orthorhombic CoNi₃B₂ [No. 42]
functional: DFT (PBE)
electronic density of states near the Fermi level (within about 0.2 eV): 0.726 states/eV per atom
spin polarization around the Fermi energy: -15.76 %
max. atomic spin moment ms: 0.702 μ_B

cubic GaSb [No. 216], keeping the InSb lattice
functional: revPBE
remark: without LO-TO splitting
ω_max(Γ): 155 cm⁻¹
expt.: unstrained GaSb (zinc blende, F-43m): highest zone-centre phonon = 225.6 cm⁻¹ (Raman scattering)

monoclinic Ba₂SrTi₃O₉ [No. 6]
functional: r2SCAN meta-GGA
remark: doubtful: it includes the strain energy of another functional's geometry
enthalpy of formation: -3.4 eV atom⁻¹

tetragonal ordered CdZr₀.₅Hf₀.₅O₃ [No. 123], keeping the Cd₂ZrTiO₆ lattice
functional: DFT-LDA
remark: doubtful
electronic density of states near the Fermi level (within about 0.2 eV): 0.057 states/eV per atom

GeCrTe3, sheet
functional: HSE06 hybrid DFT
net magnetic moment μ: 0.6 μB/atom

delta′-NbN [P63/mmc], started as NiAs type
functional: r2SCAN meta-GGA
polycrystalline shear wave velocity: 4.701 km s⁻¹
θD^el: 703.3 K
expt.: NbN (hexagonal epsilon-NbN, P63/mmc): transverse speed of sound = 4.91 km/s (ceramic, 300 K, ultrasonic interferometry), Debye temperature = 738 K (ceramic, 300 K, from elastic constants, ultrasonic interferometry)

hexagonal Ge₃C [No. 186]
functional: DFT (PBE)
electronic density of states near the Fermi level (within about 0.2 eV): 0.182 states/eV per atom
Hill-averaged shear modulus GH: 50.61 GPa
polycrystalline Young's modulus (Hill): 126.5 GPa
elastic tensor component C11: 141.0 GPa
elastic tensor component C12: 57.97 GPa
elastic tensor component C13: 39.07 GPa

α-GaPO₄
functional: DFT-LDA
remark: doubtful
hole effective mass (harmonic mean over directions): 3.434 m_0

trigonal ordered W₀.₅Mo₀.₅S₁.₅Se₀.₅ [No. 156], (0001) in-plane biaxial strain of -1%
functional: optB88-vdW
hole effective mass (harmonic mean over directions): 0.851 m_0
energy relative to the unstrained structure: 3.219 meV/atom
⟨σ∥⟩ (tension positive): -2.754 GPa

zinc-blende HgSe [No. 216], (001) in-plane biaxial strain of +1.5%
functional: MACE-MPA-0 (machine-learned potential)
volume per atom: 31 Å³ per atom
expt.: unstrained HgSe (F-43m): volume = 27.98 Å³/atom (diffraction)

zinc-blende Si₀.₅Ge₀.₅
functional: DFT (PBE)
Hill-averaged shear modulus GH: 55.96 GPa
polycrystalline Young's modulus (Hill): 134.0 GPa
elastic tensor component C11: 130.2 GPa
elastic tensor component C12: 45.63 GPa
elastic tensor component C44: 67.53 GPa

CoAs [Pnma]
functional: DFT (PBE)
electronic density of states near the Fermi level (within about 0.2 eV): 0.717 states/eV per atom